DFT results

Task: estimate the GGA-PBEsol result for Al2In3P3As2 in Cm (+0.75% isotropic strain within the (001) plane).
Answer: calculated energy gap 0.87 eV

Q: What does HSEsol give for SnHfSe4 in P-4m2?
A: The calculated energy gap is 0.00 eV.

Task: estimate the GGA-PBE result for RuCoNi in P21/m.
Answer: calculated energy gap 0.00 eV

Q: What does GFN1-xTB (tight binding) give for SnSi9 in I-4m2 (keeping the GeSi9 lattice)?
A: The calculated energy gap is 0.32 eV.

Task: estimate the r²SCAN result for Ga4SbAs3 in P3m1.
Answer: calculated energy gap 0.00 eV
In the lab, GaAs0.75Sb0.25 (alloy, F-43m) shows a band gap of 1.08 eV (film, 300 K, photoemission).

Task: estimate the GW (G0W0@PBE) result for Li2P3 in C2/m.
Answer: calculated energy gap 1.51 eV

Q: What does PBE0@PBE give for α-quartz silica in P3_221 (ε_[0001] = +1%, uniaxial)?
A: The calculated energy gap is 8.27 eV.
Experiment gives unstrained SiO2 (quartz, P3121) a band gap of 9.0 eV (approximate).

Q: What does WC give for Fe2Co2PdPtMnNi in R3m?
A: The calculated energy gap is 0.00 eV.

Task: estimate the GW (G0W0@PBE) result for AlN in P63/mmc (started as NiAs type).
Answer: calculated energy gap 6.24 eV
In experiments on AlN (phase not stated), the band gap is 6.2 eV (extrapolated to 0 K, Varshni fit).

Task: estimate the HSE result for YIn2N3 in P-3m1 (on the lattice of YSc2N3).
Answer: calculated energy gap 2.29 eV

Q: What does HSE give for HfCoO3 in R-3?
A: The calculated energy gap is 4.17 eV.

Q: What does HSE give for TlLiOS in P4/nmm (on the lattice of LaLiOS)?
A: The calculated energy gap is 0.00 eV.

Q: What does GGA-PBEsol give for InPS4 in I-4 (+0.75% isotropic strain within the (100) plane)?
A: The calculated energy gap is 2.23 eV.
Experimentally, unstrained InPS4 (I-4) has a band gap of 3.44 eV.

Task: estimate the PBE+D3(BJ) result for Sn2RbTlI6 in P4/mmm (keeping the CsRbSn2I6 lattice).
Answer: calculated energy gap 0.19 eV

Task: estimate the GGA-PBE result for Fe2Ti2Ba2As4O in I4/mmm (+2.4% isotropic strain within the (001) plane) (remark: doubtful).
Answer: calculated energy gap 0.00 eV
In the lab, unstrained Fe2Ti2Ba2As4O (I4/mmm) shows a band gap of 0 eV (a metal, no gap).

Task: estimate the DFT-LDA result for RuSe2 in Pa-3 (remark: doubtful: the gap is so narrow that the bands may be crossed or inverted).
Answer: calculated energy gap 0.12 eV
In the lab, it shows an optical gap of 1.0 eV (298 K).